Simulation summary

Ca2AlAsO6 (space group Fm-3m, No. 225) / MACE-MPA-0 (machine-learned potential) / volume per atom: 10 Å3/atom
Au2SnSb (space group R-3m, No. 166) / HSE12s (remark: without LO-TO splitting) / highest optical phonon frequency at Γ: 115 cm-1
NbRuIrCu (space group Pmmm) / HSE06 / K0: 268 GPa
β-WO3 (space group Pbcn, No. 60) / HSE06 / lattice parameter a: 7.561 Å / b: 7.731 Å / cell length c: 7.556 Å / volumetric mass density: 6.973 g cm⁻³ [expt.: density = 7.16 g/cm³ (rhombic)]
FeCo2Ga (space group Fm-3m), +1.5% uniaxial strain along [111] / PBEsol / volume per atom: 11 Å3/atom [expt.: unstrained FeCo2Ga (Fm-3m): volume = 11.80 Å³/atom (diffraction)]
Ta2VMnCo2 (space group C2/m) / PBEsol / K0: 249 GPa
CoNi3In4 (space group Im-3m, No. 229) / r2SCAN / average DOS within approximately ±0.2 eV of the Fermi level: 0.338 states/eV per atom / spin polarisation near the Fermi level: -5.63 % / largest local magnetic moment (spin contribution): 1.539 μB
Zn2Sn2BiP2As (space group C2, No. 5) / PET-MAD-S 1.6 (machine-learned potential) / G_VRH: 30.19 GPa / Young's modulus E in the Hill approximation: 76.91 GPa / highest Γ-point phonon frequency of the simulation cell: 308.6 cm-1 / mixing energy relative to Zn2Sn2P3As and Zn2Sn2Bi3As in the C2 structure: 38.64 meV/atom / νH: 0.274 / longitudinal sound velocity vl (polycrystalline): 4.112 km s⁻¹
ordered Ga0.8Al0.2P0.2Sb0.8 (space group R3m, No. 160) / TPSS / average DOS within approximately ±0.2 eV of the Fermi level: 0.035 states/eV per atom
MnCo2Pb (space group Fm-3m, No. 225) / PET-OMat-S (machine-learned potential) / volume per atom: 14 Å3/atom
Sb4AlNAs4 (space group I-4, No. 82), -1% uniaxial strain along [110] / HSE06 (remark: doubtful) / calculated Eg (direct): 0.550 eV
LaScTa2O8 (space group C2), -3% biaxial strain in the (100) plane / r2SCAN / lowest zone-centre optic mode frequency (negative when imaginary): 85.63 cm-1 / average ε∞: 4.710 / n_avg (long-wavelength limit, mean over directions): 2.170
LiIrS2 (space group P-3m1, No. 164) / r2SCAN+D3(BJ)-ATM / hole conductivity effective mass (directional harmonic mean): 0.749 m_e
hcp Ag (space group P63/mmc), +2.25% shear strain between [11-20] and [0001] / HSE06 / lowest zone-centre optic mode frequency (negative when imaginary): 68.90 cm-1
ordered In0.75Al0.25P0.5As0.5 (space group R3m, No. 160), on the lattice of Ga3AlP2As2 / PBEsol / calculated Eg (direct): 1.315 eV
Ca2SbI (space group R-3m, No. 166) / SCAN+rVV10 / volume per atom: 34 Å3/atom